Calculated properties

| Compound | Space group | Case | experiment | Functional | Remark | Result |
|---|---|---|---|---|---|---|
| Li2CN2 | I4/mmm | -1% biaxial strain in the (001) plane | - | optB88-vdW | - | m_h* (harmonic average over directions) 1.126 m_e; strain energy E_s 0.503 meV/atom; ⟨σ_∥⟩ (tension positive) -0.692 GPa |
| PtZn | Pmmn | - | - | vdW-DF-cx | - | average DOS within approximately ±0.2 eV of the Fermi level 0.322 states/eV per atom; average electron speed at the Fermi level 8.007 10⁵ m/s |
| triclinic Fe4As3PSe4 | P-1 | P-1 site ordering, fraction of unlike pairs = 40% | - | SCAN+rVV10 | doubtful: it includes the strain energy of another functional's geometry | formation energy per atom -0.29 eV per atom |
| hexagonal molybdenum ditelluride | - | ε_biax = +1.5% in the (11-20) plane | unstrained MoTe2 (P63/mmc): volume = 24.96 Å³/atom (diffraction) | r2SCAN+rVV10 | - | cell volume per atom 26.3 Å^3/atom |
| Ta5Nb5Mn2 | Pmm2 | Pmm2 order with 52% unlike pairs | - | GGA-PBEsol | - | average DOS within approximately ±0.4 eV of the Fermi level 1.020 states/eV per atom; relative energy E_rel (reference: Pmmm ordering) 7.082 meV/atom |
| rhombohedral Al2Hg3Se6 | R3 | - | - | HSE | - | D_calc 6.081 g/cc; average nearest-neighbor distance 2.467 Å; lattice constant a 7.300 Å; c 20.05 Å; mean Hg-site bond distance (CN = 4) 2.667 Å |
| orthorhombic Pt5PdB2 | Immm | - | - | MACE-MPA-0 (machine-learned potential) | - | cell volume per atom 13.8 Å^3/atom |
| orthorhombic AlGaSe3 | Cmc2_1 | - | - | BEEF-vdW | doubtful: it relaxed to a cell whose proportions differ from the given one's by over 8% | electron band mass 0.21 m_e |
| orthorhombic Ag2FeSc6 | Amm2 | - | - | GGA-PBEsol | - | average DOS within approximately ±0.2 eV of the Fermi level 1.542 states/eV per atom |
| monoclinic Pt2MoSe6 | C2/m | - | - | DFT-LDA | - | net spin moment 0.16 μB per atom |
| tetragonal Pd5MnMg4 | P4/mmm | - | - | HSE | not the ground state | cell volume per atom 15.8 Å^3/atom |
| tetragonal ZnLiBN2 | I-4m2 | - | - | AFQMC | - | atomization energy per atom 4.443 eV per atom |